Shear modulus: calculated and measured

pyrochlore Nd2Zr2O7. Calculations give 94 GPa with r2SCAN meta-GGA and 95 GPa with r2SCAN+rVV10. Measurements give 86 GPa (powder).

rutile MgF2 (P42/mnm). Calculations give 53.4 GPa with DFT-LDA, 50.3 GPa with AM05, 50.64 GPa with DFT (PBEsol), 55 GPa with r2SCAN meta-GGA, 54.09 GPa with PBE0, 55.5 GPa with r2SCAN+D3, 49 GPa with DFT (PBE) and 50.6 GPa with vdW-DF2. Experiment gives 53.9 GPa, 54.66 GPa (tetragonal) and 54.31 GPa (rutile, single crystal, 298 K, Hill average from single-crystal constants, ultrasonic pulse).

wurtzite CdSe (P63mc). Calculations give 16.11 GPa with HSE06 hybrid DFT, 14.81 GPa with DFT (PBEsol), 16.3 GPa with PBE0, 15.56 GPa with DFT-LDA, 14.4 GPa with r2SCAN+D3, 13.2 GPa with SevenNet-l3i5 (machine-learned potential), 14.68 GPa with DFT (PBE) and 13.2 GPa with vdW-DF-cx. Experiment gives 15.3 GPa, 15 GPa (polycrystal, 298 K) and 15.29 GPa (polycrystal, 295 K, from pulse-echo speeds of sound).

α-HgI2. Calculations give 5.4 GPa with r2SCAN+D3(BJ), 6.83 GPa with DFT-LDA, 5.2 GPa with rVV10, 5.47 GPa with rev-vdW-DF2, 5 GPa with r2SCAN+rVV10 and 3.05 GPa with MACE-MPA-0+D3(BJ) (machine-learned potential). In the lab it is 5.85 GPa (tetragonal, 293 K, Hill average from single-crystal constants, ultrasonic pulse).

hcp Cd (P63/mmc). Calculations give 23.1 GPa with r2SCAN meta-GGA, 25.1 GPa with r2SCAN+D4, 26.9 GPa with r2SCAN+D3, 20.18 GPa with DFT (PBEsol), 6.36 GPa with DFT (PBE), 16.4 GPa with rev-vdW-DF2, 25.7 GPa with HSE06 hybrid DFT and 32.9 GPa with PBE0. Measurements give 23 GPa (static).

spodumene (LiAlSi2O6). Calculations give 82.9 GPa with PBE0, 78.9 GPa with PBE+D3, 81.8 GPa with DFT-LDA, 89.7 GPa with r2SCAN0, 78.5 GPa with DFT (PBEsol), 82.7 GPa with HSE06 hybrid DFT, 79 GPa with rev-vdW-DF2 and 85 GPa with r2SCAN meta-GGA. Experiment gives 72 GPa (spodumene, single crystal, 298 K, isotropic average).

bridgmanite (MgSiO3) (Pnma). Calculations give 168.1 GPa with SG4, 121.7 GPa with rigid-ion Morse (force field), 153.7 GPa with MACE-MPA-0 (machine-learned potential), 167.1 GPa with DFT (PBEsol), 177 GPa with r2SCAN meta-GGA and 177 GPa with r2SCAN+U. In the lab it is 184 GPa (orthorhombic perovskite), 184.2 GPa (perovskite, 298 K, Voigt-Reuss-Hill average), 177 GPa (perovskite, 298 K, Brillouin scattering) and 185 GPa (perovskite, 298 K).

6H-SiC (P63mc). Calculations give 135.7 GPa with GFN1-xTB (tight binding), 185.7 GPa with DFT (PBE), 203 GPa with r2SCAN meta-GGA, 187.4 GPa with rev-vdW-DF2, 175.8 GPa with PET-OMAD-S (machine-learned potential), 186.4 GPa with DFT (PBEsol), 201.3 GPa with HSE06 hybrid DFT and 161.5 GPa with MACE-MPA-0 (machine-learned potential). Measurements give 194 GPa (6H, ceramic, representative of fully dense polycrystal), 183 GPa (α (mainly 6H), ceramic, pressureless sintered with B, residual graphite, density 3.163 g/cm3, ultrasonic wave speeds) and 195 GPa (α (mainly 6H), ceramic, hot-pressed, Al-based sintering aid, ultrasonic wave speeds).

α-Tb. Calculations give 26.8 GPa with r2SCAN meta-GGA, 24.4 GPa with optB86b-vdW, 23.5 GPa with DFT (PBE), 25.4 GPa with MS2, 28.5 GPa with LAK, 24.6 GPa with DFT (PBEsol), 23.7 GPa with DFT-LDA and 24.3 GPa with vdW-DF3-opt2. Measurements give 22.1 GPa (α, 298 K), 22.9 GPa (hcp), 22.7 GPa (alpha, hcp, 300 K) and 22.8 GPa (low reliability).

hcp Ru (P63/mmc). Calculations give 154 GPa with vdW-DF2, 196 GPa with DFT (PBE), 234 GPa with HSE06 hybrid DFT, 240 GPa with PBE0, 220.4 GPa with DFT-LDA, 226 GPa with r2SCANh, 246 GPa with HSEsol and 188 GPa with BEEF-vdW. Experiment gives 172 GPa, 173 GPa (hcp, 298 K, annealed), 170 GPa (296 K) and 176 GPa.

Mn2AlB2 MAB phase (Cmmm). Calculations give 168 GPa with DFT (PBEsol). Experiment gives 102 GPa (with 9 to 12 vol% of impurity phases, at 300 K, by resonant ultrasound spectroscopy, on a polycrystal).

paratellurite (TeO2). Calculations give 29.04 GPa with DFT (PBEsol), 26 GPa with HSE06 hybrid DFT, 23.7 GPa with MACE-MPA-0 (machine-learned potential) and 20 GPa with r2SCAN meta-GGA. Measurements give 20.4 GPa (paratellurite, 298 K, isotropic average).

rutile-type NiF2. Calculations give 41.45 GPa with DFT (PBEsol), 33.2 GPa with MACE-MPA-0 (machine-learned potential), 43.1 GPa with r2SCAN+U, 40.5 GPa with DFT (PBE), 46.6 GPa with PBE0, 35.9 GPa with rVV10, 42.8 GPa with r2SCAN meta-GGA and 41.2 GPa with DFT-LDA. In the lab it is 45.9 GPa (rutile, 300 K, Hill average from single-crystal elastic constants, ultrasonic pulse) and 45.2 GPa (single crystal, Voigt-Reuss-Hill average of measured single-crystal constants).

zircon-type ZrSiO4. Calculations give 101.6 GPa with DFT (PBEsol), 106 GPa with r2SCAN meta-GGA, 92 GPa with RPBE, 98.1 GPa with rVV10, 107 GPa with HSE06 hybrid DFT, 96.9 GPa with DFT (PBE), 101 GPa with rev-vdW-DF2 and 108 GPa with PBE0. Measurements give 109.3 GPa (single crystal, 295 K, Voigt-Reuss-Hill average of measured adiabatic elastic constants).

D022 TiAl3 (I4/mmm). Calculations give 95.78 GPa with HSE06 hybrid DFT, 87.17 GPa with DFT (PBE), 97 GPa with r2SCAN meta-GGA, 97.69 GPa with DFT-LDA, 92.12 GPa with DFT (PBEsol), 99 GPa with r2SCAN+rVV10, 87.22 GPa with PET-MAD-S 1.6 (machine-learned potential) and 81.09 GPa with PET-OMat-S (machine-learned potential). In the lab it is 93 GPa (tI8, polycrystal, average of single-crystal constants).

Yb2O3 (Ia-3). Calculations give 69 GPa with r2SCAN meta-GGA. In the lab it is 72.89 GPa (Mn2O3 type, polycrystal, 298 K, resonance) and 76 GPa (cubic).